First-principles data

r2SCAN+rVV10 predicts that Se2S [C2/m] has a G of 14 GPa and a modulus of elasticity of 36 GPa.
r2SCAN predicts that ZnSc12N13 [I4/m] has a magnetic moment of 0.02 μB/atom.
TASK predicts that CuSi2P3 [P31] has a calculated difference between the minimum direct gap and the fundamental gap with the TASK functional of 0.29 eV.
r2SCAN predicts that barium tungsten oxide (Ba2WO4) [I4/mmm, No. 139] has an incompressibility of 130 GPa.
r2SCAN+rVV10 predicts that Cd2Se3S [Pm] has a cell volume per atom of 24.2 A^3/atom.
r2SCAN+rVV10 gives B8 magnesium telluride a cell volume per atom of 26.0 A^3/atom. In experiments on MgTe (P63mc), the volume is 32.42 Å³/atom (diffraction).
r2SCAN, quasi-harmonic to first order predicts that lanthanum copper scandium oxide (La6Cu7ScO14) [R-3, No. 148] has an average linear CTE at room temperature (r2SCAN) of 2.7 ppm/°C, a mean linear CTE (300–1000 K, r2SCAN) of 3.7 ppm/°C, a mode-averaged Grüneisen parameter at room temperature calculated with the r²SCAN functional of 0.44 and a r2SCAN thermal pressure coefficient at room temperature of 0.89 MPa/K.
r2SCAN+rVV10 predicts that bismuth telluride (Bi2Te) [P-3m1, No. 164] has a spin polarization P of the electric current (P < 0 for minority spin) of 0.00 %, an rms group velocity of electrons at the Fermi energy of 5.54 10⁵ m/s, a smallest principal plasma frequency of 0.52 eV, a resistivity × mean free path (ρλ) of 335.8 10⁻¹⁶ Ω m², a ρλ along the best axis of 252.2 10⁻¹⁶ Ω m² and a (ρλ)_max (worst axis) of 995.9 10⁻¹⁶ Ω m².
derived from AMSET without the carriers' screening of phonons (r2SCAN's bands fitted to HSE06's, with spin-orbit coupling), and from the phonons' Boltzmann equation (r2SCAN) predicts that rubidium gallium phosphide (RbGaP2) [P2_1, No. 4] (temperature: 300) has a maximum p-type thermoelectric figure of merit at 900 K (κ_L scaled from 300 K) of 0.85.
r2SCAN predicts that ScVCrSn [F-43m] has a maximum magnetic moment on an individual atom of 3.63 Bohr magnetons, a saturation magnetic polarisation J_s of 0.00 T and a lowest energy among non-FM spin configurations, referenced to FM of -576 meV per magnetic atom.
r2SCAN predicts that Sr4Ga2Al3Ge18 [P23] has a cell volume per atom of 23.0 A^3/atom.
r2SCAN predicts that LiTi4N5 [I4/m] (spin-orbit: if heavy) has a logarithmic average phonon frequency ω_log in r2SCAN, including any spin-orbit correction of 37.5 meV, a r2SCAN London penetration depth λ_L in the clean limit, including any SOC correction of 53 nm, a clean-limit coherence length (r2SCAN, with any SOC correction) of 81 nm, a relative width of the superconducting gap distribution on the Fermi surface in r2SCAN, with any spin-orbit coupling correction of 62 % and a λ⟨ω²⟩ (r2SCAN, with any SOC correction) of 1236 meV².
r2SCAN predicts that barium platinum telluride (Ba4PtTe) [R-3m, No. 166] has a logarithmic moment ω_log of the Eliashberg spectral function at the r2SCAN level of 7.0 meV and a product λ⟨ω²⟩ of EPC constant and mean square phonon frequency of 11 meV².
r2SCAN predicts that Cs2BiSb [P212121] has a cell volume per atom of 50.0 A^3/atom.
r2SCAN gives ZnGeS2 [P3m1] a cell volume per atom of 20.7 A^3/atom.
r2SCAN with the coupling to phonons gives Mo2Tc [P42/mmc] a Sommerfeld constant γ from r2SCAN of 13.58 mJ/(mol K²).
Boltzmann equation in the hybrid HSE06 predicts that ReGa2Ge [P42/mnm] (temperature: 300) has an average lattice thermal conductivity at room temperature (HSE06) of 7.4 W/mK, a lattice contribution to the thermal conductivity at room temperature, minimized over direction (Boltzmann equation, HSE06 hybrid functional) of 6.46 W/mK, a κ_L,max/κ_L,min at room temperature (HSE06, BTE) of 1.23, an avg. phonon linewidth/frequency (300 K, BTE, HSE06) of 0.95 % and an off-diagonal fraction κ_OD/κ_L at room temperature from phonon Boltzmann transport at the HSE06 level of 2.89 %.
G0W0 from r2SCAN (with r2SCAN's spin-orbit coupling added) predicts that thallium gold sulfide (TlAuS) [Cmce, No. 64] has a calculated direct QP gap (G₀W₀+SOC) of 1.16 eV and a calculated offset of the smallest direct gap above the band gap in G0W0 with SOC of 0.42 eV.
r2SCAN predicts that lithium nickel palladium antimonide (LiNiPdSb) [P4/nmm, No. 129] has a ΔE_f of -0.44 eV per atom.
r2SCAN predicts that NaCaLa6Al12Th8Si12O20 [R-3m, No. 166] has a cell volume per atom of 18.1 A^3/atom.
r2SCAN predicts that Ba4ScCrMo2O12 [R-3m, No. 166] has an incompressibility of 167 GPa.
r2SCAN predicts that iron palladium phosphide (FePdP6) [C2/m, No. 12] has a G of 108 GPa and a modulus of elasticity of 261 GPa.
r2SCAN predicts that Sc4Zr5 intermetallic [R-3m, No. 166] has a maximum magnetic moment on an individual atom of 0.22 Bohr magnetons, a saturation magnetic polarisation J_s of 0.00 T, an abs((N_↑ − N_↓)/(N_↑ + N_↓)) at E_F of 0.00 % and a lowest energy among non-FM spin configurations, referenced to FM of -8 meV per magnetic atom.
r2SCAN predicts that SrAuIn4 intermetallic [Cmcm, No. 63] has a cell volume per atom of 25.6 A^3/atom.
r2SCAN gives CuAl2Si2As5 [P1, No. 1] a G of 49 GPa and a modulus of elasticity of 121 GPa.
r2SCAN predicts that TiWO2 [Pmn21] (remark: the magnetic order is undecided) has a maximum magnetic moment on an individual atom of 0.21 Bohr magnetons, a saturation magnetic polarisation J_s of 0.04 T, an abs((N_↑ − N_↓)/(N_↑ + N_↓)) at E_F of 53 % and a lowest energy among non-FM spin configurations, referenced to FM of -0.2 meV per magnetic atom.
r2SCAN+rVV10 gives HgSn3SbAs [P2_1/m, No. 11] a magnetic moment of 0.00 μB/atom.
r2SCAN gives alpha-cesium monoantimonide a ΔE_f of -0.62 eV per atom.
r2SCAN+rVV10 predicts that sodium tungsten telluride (NaW3Te3) [C2/m, No. 12] has a cell volume per atom of 26.2 A^3/atom.
r2SCAN+rVV10 predicts that potassium palladium hydride (K6PdH2) [P-3m1, No. 164] has a crystallographic density D_x of 1.35 g/cm3, a cohesive energy per atom of 1.74 eV per atom and a density of states at the Fermi level of 0.366 per eV per atom.
r2SCAN, harmonic predicts that PrNi2B2C [I4/mmm, No. 139] (element: Ni) has a square root of the one-axis MSD of nickel atoms at 298 K calculated with the r²SCAN functional of 0.07 Å.
r2SCAN gives ZrNH [F-43m, No. 216] a ΔE_f of -1.30 eV per atom.